Calculated properties

AlIrTiMg [F-43m, no. 216] (+2.4% biaxial strain in the (001) plane) was studied in GGA-PBEsol, where its strain-induced change in total energy equals 8.859 meV/atom and its mean in-plane stress σ∥ (positive = tensile) equals 4.059 GPa. Within HSE, LuSeF [P4/nmm, no. 129] (remark: doubtful: it includes the strain energy of another functional's geometry) is found to have an E_f of -2.95 eV/atom. Rb2TiBr6 [I4/m] (on the lattice of Rb2ZrBr6) was studied in TASK, where its theoretical energy band gap equals 2.12 eV. Bi₂Mg₄O [I4/mmm, no. 139] was studied in MS-PBEl, where its E_f equals -0.85 eV/atom. Sr2LaTaO6 [R-3] was studied in MACE-MPA-0 (machine-learned potential), where its volume per atom equals 15.6 Å3/atom. NiVTi₂ [P4/mmm, no. 123] was studied in HSE (remark: without LO-TO splitting), where its highest-frequency Γ mode without LO–TO splitting equals 307 cm^-1. Zn₄SSe₃ [I-42m, no. 121] (+2% uniaxial strain along [001]) was studied in DFT-LDA, where its volume per atom equals 21.5 Å3/atom. zirconium(IV) sulfide [R-3m, no. 166] (at 1.5 GPa) was studied in HSE06+D3(BJ), where its theoretical lowest direct bandgap equals 2.157 eV. HfVCSi [Pmn21] was studied in PET-MAD-S 1.6 (machine-learned potential) (remark: without LO-TO splitting), where its highest-frequency Γ mode without LO–TO splitting equals 676 cm^-1. Within Stillinger-Weber (force field), Hg5Se2Te3 [I-4m2] is found to have an elastic stiffness c44 of 19.25 GPa, a Poisson's ratio (Hill) of 0.345, a longitudinal wave velocity of the polycrystalline aggregate of 2.857 km/s, a vt (polycrystal) of 1.389 km/s and an elastic Debye temperature θD of 147.3 K. SrO2 [Cmcm] was studied in GGA-PBEsol (remark: without LO-TO splitting), where its highest-frequency Γ mode without LO–TO splitting equals 900 cm^-1. In the lab, SrO2 (I4/mmm) shows a highest zone-centre phonon of 865 cm⁻¹ (powder, Raman). Within HSE, Ba2Al7Sn [P-4m2] (on the lattice of Ba2Al7Ge) is found to have a density of states within about 0.2 eV of the Fermi energy of 0.199 states/eV per atom. magnesium orthogermanate [Imma, no. 74] (on the lattice of Mg2SiO4) was studied in r²SCAN (remark: without LO-TO splitting), where its highest-frequency Γ mode without LO–TO splitting equals 856 cm^-1. In the lab, unstrained Mg2GeO4 (Fd-3m) shows a highest zone-centre phonon of 777 cm⁻¹ (powder, Raman). Within r²SCAN, W₃Mo₃Nb₄Ta₂ [Cm, no. 8] is found to have a theoretical energy band gap of 0.00 eV. GaMgTlCl₆ [P312, no. 149] was studied in GGA-PBEsol, where its εs equals 10.1. MgYSc2O [P4/mmm] was studied in GGA-PBEsol, where its density of states within about 0.2 eV of the Fermi energy equals 0.699 states/eV per atom, its modulus of rigidity (Hill average) equals 55.64 GPa, its isotropic Young's modulus in the Voigt–Reuss–Hill (VRH) scheme equals 136.5 GPa, its elastic stiffness c11 equals 132.6 GPa, its elastic stiffness c12 equals 67.98 GPa and its elastic stiffness c13 equals 44.82 GPa. Within GGA-PBEsol, cubic zinc dioxide is found to have a lowest zone-center optical phonon frequency (negative if imaginary) of 125.7 cm^-1, a direction-averaged lattice contribution to the thermal conductivity at 300 K of 11.94 W/m-K and a mean phonon thermal conductivity κph at 300 K, excluding phonon-isotope scattering of 12.20 W/m-K. Within PET-OMat-S (machine-learned potential), KRb₃H₄ [Cmmm, no. 65] is found to have a modulus of rigidity (Hill average) of 8.81 GPa, an isotropic Young's modulus in the Voigt–Reuss–Hill (VRH) scheme of 20.90 GPa, a Poisson's ratio (Hill) of 0.187, a longitudinal wave velocity of the polycrystalline aggregate of 3.125 km/s, a vt (polycrystal) of 1.940 km/s and an elastic Debye temperature θD of 213.4 K. Within PET-OMat-S (machine-learned potential), MgZrIrCo [F-43m] is found to have a volume per atom of 15.7 Å3/atom. Within r²SCAN, In₅P₂AsSb₂ [I-4m2, no. 119] is found to have a lowest zone-center optical phonon frequency (negative if imaginary) of 34.82 cm^-1. Within DFT-LDA, aluminium monoselenide [P6₃/mmc, no. 194] is found to have a density of states within about 0.2 eV of the Fermi energy of 0.418 states/eV per atom, a Fermi-surface average of vF of 5.452 10⁵ m/s and a total-energy difference E − E_R3m of 323.3 meV/atom. Ni₂Co₂Cu [C2/m, no. 12] was studied in GGA-PBEsol, where its volume per atom equals 10.5 Å3/atom. Within PET-OMat-S (machine-learned potential), LiInRuH6 [P312] is found to have a volume per atom of 10.0 Å3/atom. Within GGA-PBEsol, ZrSc₃ [P-6m2, no. 187] is found to have a volume per atom of 23.2 Å3/atom. AuMoZr₂ [Fm-3m, no. 225] (on the lattice of Ti2MoAu) was studied in DFT-LDA, where its lowest zone-center optical phonon frequency (negative if imaginary) equals 183.3 cm^-1. Within GGA-PBEsol, Zn₂Au₂MgSr [P-3m1, no. 164] is found to have a bulk modulus B0 of 66 GPa. Within WC, Al₅In [Pmmm, no. 47] is found to have a volume per atom of 17.9 Å3/atom. LaLiTe₂ [P3m1, no. 156] was studied in TM (remark: doubtful: the cell isn't fully relaxed), where its hole conductivity effective mass (directional harmonic mean) equals 0.557 m0. Si₄C₃Ge [P-43m, no. 215] (+3% biaxial strain in the (001) plane, other dimensions held) was studied in MS-PBEl (remark: doubtful: the k-mesh, or the interpolation on it, may be too coarse), where its density of states within about 0.2 eV of the Fermi energy equals 0.115 states/eV per atom. W3Al5 [Pmmm] (on the lattice of Nb3Al5) was studied in rev-vdW-DF2, where its density of states within about 0.2 eV of the Fermi energy equals 0.710 states/eV per atom. Within HSE, Ga₄Co₃Mn [P4/mmm, no. 123] (remark: doubtful) is found to have a bulk modulus B0 of 97 GPa. Within GGA-PBEsol, lead metastannate [R-3, no. 148] is found to have an elastic stiffness c33 of 18.39 GPa, an elastic stiffness c44 of 17.85 GPa, a Poisson's ratio (Hill) of 0.253, a longitudinal wave velocity of the polycrystalline aggregate of 3.076 km/s, a vt (polycrystal) of 1.770 km/s and an elastic Debye temperature θD of 230.0 K.